1. tetragonal Y-Sc-Au compound YSc₂Au₃ (P4/mmm): PET-OMat-S (machine-learned potential) (remark: without LO-TO splitting) highest phonon wavenumber at q = 0 (without LO–TO splitting) 205 cm^-1
2. tetragonal titanium lithium antimonide Ti₂LiSb₃ (P-4m2), using the Ti₂ZnSb₃ cell parameters: HSE06 electronic DOS in a window of about ±0.2 eV centered on the Fermi energy 0.290 states/eV per atom
3. trigonal MoTiGeC₃ (P3m1), +1.6% biaxial strain in (0001), no Poisson relaxation: PET-MAD-S 1.6 (machine-learned potential) strain-induced change in total energy 7.488 meV/atom, direction-averaged in-plane stress σip (positive for tension) 5.615 GPa
4. orthorhombic niobium vanadium sulfide NbVS₅ (Pnma): HISS mean atomic volume 30.1 Å³/atom
5. CuAgZnGeS4 (I-4): LDA mean atomic volume 19.0 Å³/atom
6. tetragonal TaAsP (P4/nmm): HSE06 (remark: doubtful: it includes the strain energy of another functional's geometry) ΔEf -0.53 eV/atom
7. monoclinic yttrium lead niobium oxide YPb₂NbO₆ (C2/m): r2SCAN CBM effective mass 0.35 m_0
8. rhombohedral Y-Mo-Al compound Y₂MoAl₃ (R-3m): HSE06 (remark: doubtful: it includes the strain energy of another functional's geometry) ΔEf -0.43 eV/atom
9. Ta3Fe (P4/mmm): HSE06 net spin moment 0.11 Bohr magnetons per atom
10. trigonal yttrium scandium indium nitride Y₃Sc₂InN₆ (P3m1): r2SCAN CBM effective mass 0.35 m_0
11. rhombohedral PbGeSeTe (R3m), using the PbSnSeTe cell parameters: revPBE0 theoretical Eg (direct) 1.660 eV
12. tetragonal V-Mn compound V₂Mn (I4/mmm), (110)-plane biaxial strain: -1%: HSE06 minimum optical phonon frequency ω_min at the Γ point (imaginary modes negative) 247.1 cm^-1
13. tetragonal potassium silver carbide KAgC₂ (P4₂/mmc): HSE06 theoretical band gap 3.62 eV
14. CuC2N3 (Cmcm), +1% biaxial strain in the (001) plane: HSE06+D3 lattice parameter a 3.613 Å, lattice parameter b 6.281 Å, c lattice constant 15.61 Å, volumetric mass density 2.430 g cm⁻³, ⟨dNN⟩ 1.290 Å, distance from nitrogen to the closest atom in its first coordination shell 1.163 Å; vs measured: CuC2N3 (Cmcm): a = 3.563, b = 6.111, c = 15.259 Å (293 K, powder X-ray diffraction, on the paper's own axes)
15. hexagonal tantalum vanadium nitride Ta₅VN₆ (P-6): PBEsol (remark: doubtful) resistivity ρ at 300 K 36.2 μΩ cm
16. wolframite-type nickel tungstate, +1.5% biaxial strain in (010), no Poisson relaxation: PBEsol (remark: not the ground state) highest spin moment of any atom 1.545 μ_B, strain-induced change in total energy 5.750 meV/atom, direction-averaged in-plane stress σip (positive for tension) 5.688 GPa; vs measured: NiWO4 (P2/c): ordered moment 2.25 μB (for Ni, by neutron diffraction, on a single crystal)